With PBEsol, we obtain for GeSnO3 [Pm-3m] a density of 6.173 g/cm³, a mean distance to the nearest neighbour of 2.170 Å, a lattice constant a of 4.008 Å and a mean distance from the Sn site to its 6 nearest neighbours of 2.004 Å.
With PBEsol, we obtain for CuAu-I ordered InGaAs2 a density of 5.468 g/cm³, a mean distance to the nearest neighbour of 2.513 Å, a lattice constant a of 4.146 Å, a lattice constant c of 5.906 Å and a mean distance from the As site to its 4 nearest neighbours of 2.547 Å.
Measurements on SbNa3 (Na3As type, P63/mmc) find a density of 2.67 g/cm³. Calculations on cubic SbNa3 [Fm-3m] with r²SCAN yield a density of 3.075 g/cm³, a mean distance to the nearest neighbour of 3.222 Å, a lattice constant a of 7.441 Å and a mean distance from the Na site to its 8 nearest neighbours of 3.222 Å.
With PBE, we obtain for Ni6MoNb [P-6m2] a density of 9.251 g/cm³, a mean distance to the nearest neighbour of 2.530 Å, a lattice constant a of 5.108 Å, a lattice constant c of 4.297 Å and a mean distance from the Ni site to its 12 nearest neighbours of 2.579 Å.
Calculations on copper thiochromite [P2/m] with PBE yield a density of 4.208 g/cm³, a mean distance to the nearest neighbour of 2.391 Å, a lattice constant a of 5.687 Å, a lattice constant b of 3.472 Å, a lattice constant c of 5.918 Å and a β of the conventional cell of 92.61 °.
Calculations on In3SbTe6 [R3m] with PBE+D3(BJ) yield a density of 6.733 g/cm³, a mean distance to the nearest neighbour of 2.967 Å, a lattice constant a of 4.280 Å, a lattice constant c of 57.45 Å and a mean distance from the In site to its 6 nearest neighbours of 3.016 Å.
With PBEsol, we obtain for vacancy-ordered double perovskite rubidium hexachlorostannate(IV) [Fm-3m] (uniaxial strain ε = -3% along [110]) a density of 3.284 g/cm³, a mean distance to the nearest neighbour of 2.671 Å, a shortest distance from Cl to its first shell of neighbours of 2.440 Å, a longest distance from Cl to its first shell of neighbours of 2.452 Å and a mean transverse strain of 0.791 %.
Measurements on In2O3 (cubic, Ia-3) find a density of 7.18 g/cm³ (298 K). With PBE, we obtain for diindium trioxide [Pnma] a density of 7.213 g/cm³, a mean distance to the nearest neighbour of 2.139 Å, a lattice constant a of 5.867 Å, a lattice constant b of 3.251 Å, a lattice constant c of 13.40 Å and a shortest distance from In to another atom of 2.116 Å.
Calculations on HfZrVO6 [P3m1] with PBEsol yield a density of 7.671 g/cm³, a mean distance to the nearest neighbour of 2.091 Å, a lattice constant a of 3.507 Å, a lattice constant c of 8.468 Å and a mean distance from the V site to its 8 nearest neighbours of 2.074 Å.
Calculations on MgS2 [C2/m] with PBEsol yield a density of 2.419 g/cm³, a mean distance to the nearest neighbour of 2.251 Å, a lattice constant a of 6.784 Å, a lattice constant b of 3.943 Å, a lattice constant c of 5.073 Å and a β of the conventional cell of 116.6 °.
Calculations on V2CN [R-3m] with PBEsol yield a density of 6.147 g/cm³, a mean distance to the nearest neighbour of 2.032 Å, a lattice constant a of 2.902 Å, a lattice constant c of 14.21 Å and a mean distance from the V site to its 6 nearest neighbours of 2.053 Å.
As measured, RbLuS2 (R-3m) has a = 3.991 Å (X-ray diffraction). Calculations on RbLuS2 [R-3m] with PBE yield a density of 5.062 g/cm³, a mean distance to the nearest neighbour of 2.877 Å, a lattice constant a of 4.004 Å, a lattice constant c of 23.00 Å and a mean distance from the Rb site to its 6 nearest neighbours of 3.320 Å.
Calculations on Pb2OTe [P-4m2] with rev-vdW-DF2 yield a density of 8.786 g/cm³, a mean distance to the nearest neighbour of 2.932 Å, a lattice constant a of 5.052 Å, a lattice constant c of 4.131 Å and a mean distance from the Te site to its 4 nearest neighbours of 2.932 Å.
With PBEsol, we obtain for Ca2LaRuO6 [R-3] (remark: not the ground state) a density of 5.010 g/cm³, a mean distance to the nearest neighbour of 2.073 Å, a lattice constant a of 5.882 Å, a lattice constant c of 13.81 Å and a mean distance from the Ca site to its 9 nearest neighbours of 2.693 Å.
Calculations on Pd6Si2Ge [P3] with PBEsol yield a density of 9.980 g/cm³, a mean distance to the nearest neighbour of 2.467 Å, a lattice constant a of 6.531 Å and a lattice constant c of 6.912 Å.
Calculations on Pd3Pt3Fe2 [P4mm] with PBEsol yield a density of 14.90 g/cm³, a mean distance to the nearest neighbour of 2.708 Å, a lattice constant a of 3.842 Å, a lattice constant c of 7.671 Å and a mean distance from the Pd site to its 12 nearest neighbours of 2.713 Å.